{"compound": "ordered GaTe0.5Se0.5", "space_group": "P-3m1, trigonal", "system": "ordered, space group P-3m1, 15% unlike pairs", "method": "PBE+D3(BJ)", "energy relative to the P-6m2 ordering with 30% unlike pairs [meV/atom]": -0.278}
{"compound": "PtCoSi2", "space_group": "Pmn21, orthorhombic", "method": "DFT (PBE)", "E_f [eV atom⁻¹]": -0.61}
{"compound": "La7Co4C9", "space_group": "C2/m, monoclinic", "method": "DFT (PBE)", "cell volume per atom [Å³ per atom]": 16.9}
{"compound": "BeHg3S3Se", "space_group": "R3m, rhombohedral", "method": "PET-OMAD-S (machine-learned potential)", "bulk elastic modulus [GPa]": 59}
{"compound": "Si3C", "space_group": "R3m", "system": "-3% uniaxial strain along [0001], other dimensions held", "method": "GFN1-xTB (tight binding)", "remark": "doubtful: it relaxed to a cell whose proportions differ from the given one's by over 8%; without LO-TO splitting", "highest phonon wavenumber at q = 0 (without LO–TO splitting) [cm⁻¹]": 686}
{"compound": "Al2CTe", "space_group": "R3m, rhombohedral", "method": "DFT (PBEsol)", "E_f [eV atom⁻¹]": 0.07}
{"compound": "SrWO4", "space_group": "I41/amd, tetragonal", "method": "DFT (r2SCAN)", "Hill-averaged shear modulus GH [GPa]": 23.17, "polycrystalline Young's modulus (Hill) [GPa]": 62.45, "single-crystal elastic constant C11 [GPa]": 132.7, "single-crystal elastic constant C12 [GPa]": 24.18, "single-crystal elastic constant C13 [GPa]": 38.76}
{"compound": "hexagonal BN", "system": "under uniaxial strain of -2.4% in the [1-100] direction, other dimensions fixed", "method": "DFT (LDA)", "effective mass of electrons [m0]": 0.51}
{"compound": "In3GaAl2N6", "space_group": "P3m1, trigonal", "system": "+1.5% biaxial (10-10) strain at constant perpendicular cell length", "method": "optB88-vdW", "theoretical band gap Eg [eV]": 0.21}
{"compound": "Hf3GeO8", "space_group": "P-4m2", "method": "DFT (PBEsol)", "cell volume per atom [Å³ per atom]": 10.6}
{"compound": "TiMoN2", "space_group": "P-6m2, hexagonal", "method": "PET-OMat-S (machine-learned potential)", "E_f [eV atom⁻¹]": -0.99}
{"compound": "PdNi", "space_group": "Pm-3m, cubic", "method": "DFT (r2SCAN)", "remark": "doubtful: it includes the strain energy of another functional's geometry", "energy relative to the R-3m phase [meV/atom]": 19.88}
{"compound": "ZrWGa6", "space_group": "C2/m", "system": "+2% biaxial strain in the (010) plane", "method": "MACE-MPA-0 (machine-learned potential)", "cell volume per atom [Å³ per atom]": 16.5}
{"compound": "CeMg", "space_group": "Pm-3m", "system": "+1.6% uniaxial strain along [001]", "method": "DFT (PBEsol)", "cell volume per atom [Å³ per atom]": 26.6, "measured": "unstrained CeMg (Pm-3m): volume = 29.61 Å³/atom (diffraction)"}
{"compound": "TaNbSe5", "space_group": "Pm, monoclinic", "method": "DFT (PBE)", "cell volume per atom [Å³ per atom]": 28.8}
{"compound": "WSeTe", "space_group": "P-6m2", "system": "on the lattice of TiSeTe", "method": "rev-vdW-DF2", "mean NN distance [Å]": 2.677, "average distance from the W site to its 6 nearest neighbors [Å]": 2.677}
{"compound": "GaB2N2P", "space_group": "P3m1", "system": "at 10 GPa", "method": "PW91", "effective mass of electrons [m0]": 0.40}
{"compound": "HfTe5", "space_group": "Cmcm, orthorhombic", "method": "optB88-vdW", "remark": "doubtful: it includes the strain energy of another functional's geometry", "E_f [eV atom⁻¹]": -0.41}
{"compound": "ordered In0.5Al0.5Sb", "space_group": "R3m, rhombohedral", "method": "DFT (r2SCAN)", "E_f [eV atom⁻¹]": -0.24}
{"compound": "Cd2BeSe3", "space_group": "P3m1", "method": "DFT (PBE)", "effective mass of electrons [m0]": 0.11}
{"compound": "CoNi2Si6", "space_group": "Immm, orthorhombic", "system": "(001)-plane biaxial strain: -0.75%", "method": "SevenNet-0 (machine-learned potential)", "cell volume per atom [Å³ per atom]": 13.1}
{"compound": "RuIr2Co", "space_group": "C2/m, monoclinic", "system": "+1.6% biaxial (001) strain at constant perpendicular cell length", "method": "DFT (PBE)", "mean NN distance [Å]": 2.672, "minimum first-shell distance around Ir [Å]": 2.661, "longest center-to-vertex distance in the Ir coordination polyhedron [Å]": 2.732}
{"compound": "W3Mo5N8", "space_group": "Cm", "method": "DFT (PBE)", "E_f [eV atom⁻¹]": -0.35}
{"compound": "alpha-cristobalite GeO2", "space_group": "P41212", "method": "DFT (r2SCAN)", "theoretical minimum direct band gap [eV]": 4.072, "measured": "GeO2 (rutile, P42/mnm): band gap = 4.68 eV (10 K, optical absorption)"}
{"compound": "KSnP", "space_group": "P63mc, hexagonal", "system": "lattice fixed to that of KSnAs", "method": "GW (G0W0 from PBE)", "theoretical band gap Eg [eV]": 0.70}
{"compound": "Ti", "space_group": "P6/mmm", "method": "DFT (PBE)", "calculated density [g/cc]": 4.634, "mean NN distance [Å]": 2.707, "unit-cell parameter a [Å]": 4.581, "lattice constant c [Å]": 2.831, "d_min(Ti–any atom) [Å]": 2.645, "measured": "a = 4.62, c = 2.829 Å (300 K, X-ray diffraction); Ti (P63/mmc): density = 4540 kg/m³, or 4.54 g/cm³ (at STP)"}
{"compound": "K2CdZnP2", "space_group": "P-6m2", "system": "on the lattice of K2CdZnAs2", "method": "PET-MAD-S 1.6 (machine-learned potential)", "bulk elastic modulus [GPa]": 26}
{"compound": "rutile TiO2", "system": "+1% biaxial (001) strain at constant perpendicular cell length", "method": "DFT (PBEsol)", "remark": "without LO-TO splitting", "highest phonon wavenumber at q = 0 (without LO–TO splitting) [cm⁻¹]": 769, "measured": "unstrained TiO2 (rutile, P42/mnm): highest zone-centre phonon = 826 cm⁻¹ (B2g, highest Raman-active mode)"}
{"compound": "IrCoGeSi", "space_group": "P21, monoclinic", "system": "uniaxial [001] strain of -1%", "method": "DFT (PBEsol)", "remark": "doubtful: the average over energy may be far from the value at the Fermi level itself, and can even change the other way", "density of states within about 0.2 eV of the Fermi energy [states/eV per atom]": 0.307}
{"compound": "AlBN2", "space_group": "P-6m2, hexagonal", "method": "DFT (LDA)", "theoretical minimum direct band gap [eV]": 2.267}
{"compound": "Cu2AuCl3", "space_group": "P-3m1", "method": "DFT (LDA)", "remark": "doubtful", "density of states within about 0.2 eV of the Fermi energy [states/eV per atom]": 0.196}
{"compound": "Ba2TiSnO6", "space_group": "P4/mmm", "system": "-1.5% biaxial strain in the (001) plane", "method": "PET-OMat-S (machine-learned potential)", "cell volume per atom [Å³ per atom]": 13.6}